Compound, Space group, experiment, Functional, Remark, V/N [A^3/atom]
ordered Mg3Si1.5Ge0.5, "Amm2, no. 38", -, r²SCAN, -, 19.2
CuRh5Y6, "Cmmm, no. 65", -, GGA-PBEsol, -, 19.5
Hf5Te8, "C2/m, no. 12", -, r²SCAN, -, 28.8
ramsdellite titanium dioxide, "Pnma, no. 62", volume 11.43 Å³/atom (diffraction), rigid-ion Morse (force field), -, 11.4
Ag4Au2Cu, Immm, -, EAM (force field), -, 16.2
NaK3Cs2I6, "Cm, no. 8", -, GGA-PBEsol, -, 45.1
TaMo3CN, Imm2, -, GGA-PBEsol, -, 12.2
ordered Cd0.5Zn0.5S, "Cm, no. 8", -, Stillinger-Weber (force field), -, 22.1
Pt2Mo2NbSi6, "Cm, no. 8", -, HSE, -, 14.3
InCdRbBr6, "P312, no. 149", -, HSE, -, 37.6
Al4Ga2PdLa, "P4/mmm, no. 123", -, PBEsol+SOC, -, 18.6
Ta3VO10, P1, -, GGA-PBEsol, -, 11.6
Ni3Mg2P, "P63/mmc, no. 194", -, GGA-PBEsol, -, 12.5
PdRuCr5Nb, "Pmm2, no. 25", -, PET-OMat-S (machine-learned potential), -, 13.4
Mg2EuGe2, "Fmmm, no. 69", -, r²SCAN, -, 22.2
Ag2SrS2, "I4/mmm, no. 139", -, GGA-PBEsol, doubtful: it relaxed to a cell whose proportions differ from the given one's by over 8%, 20.5
Ru8Ir, "C2/m, no. 12", -, r²SCAN, -, 13.7
CdSnS2, P63mc, -, GGA-PBEsol, -, 25.4
AlGa2InN2P2, "Pm, no. 6", -, PET-OMAD-S (machine-learned potential), -, 16.6
TaMoTe4, Pmn21, -, LDA, -, 24.8
IrLaCa2, "Pnma, no. 62", -, PET-MAD-S 1.6 (machine-learned potential), -, 30.0
RuCo3Cu, R3m, -, GGA-PBEsol, -, 11.4
A15 trimolybdenum silicide, "Pm-3n, no. 223", volume 14.61 Å³/atom (diffraction), r²SCAN-L, -, 14.7
LaNbO4 (lanthanum niobate), "Cmc21, no. 36", LaNbO4 (C2/c): volume 13.95 Å³/atom (diffraction), MACE-MPA-0 (machine-learned potential), -, 14.2